Within r2SCAN, BaSc8Sn2Te8 (Pmma) is found to have an E_surf for the lowest-energy termination of the most easily formed face of 0.42 J/m² and a work function ϕ of the energetically favoured termination of the easiest-to-form crystal face of 1.26 eV.
Nb4VTe4 (No. 87) was studied in r2SCAN, where its theoretical density equals 7.43 g cm⁻³, its energy above the convex hull of competing phases equals 47 meV atom⁻¹, its atomization energy per atom equals 4.84 eV atom⁻¹ and its Fermi-level density of states equals 0.35 per eV per atom.
SrLaCuSe3 (No. 62) was studied in r2SCAN+rVV10, where its theoretical density equals 5.87 g cm⁻³, its energy above the convex hull of competing phases equals 13 meV atom⁻¹ and its atomization energy per atom equals 4.90 eV atom⁻¹.
Ag14In6Ga7IrO28 (No. 147) was studied in HSEsol, where its ΔHf equals -1.15 eV atom⁻¹.
Within r2SCAN, Mn2InN (No. 194) is found to have a shear modulus G of 46 GPa and a tensile modulus of 118 GPa.
Within r2SCAN+rVV10, LiCaMgAl2SbTe4 (P1) is found to have a net magnetic moment μ of 0.00 μ_B/atom.
NaInTe2 (No. 122) was studied in HSE06+D3, where its atomic volume equals 34.8 A^3/atom. Experiment gives NaInTe2 (I4/mcm) a volume of 31.53 Å³/atom (diffraction).
GeW2Se4S (No. 156) was studied in r2SCAN, where its theoretical density equals 7.28 g cm⁻³, its energy above the convex hull of competing phases equals 70 meV atom⁻¹ and its atomization energy per atom equals 4.61 eV atom⁻¹.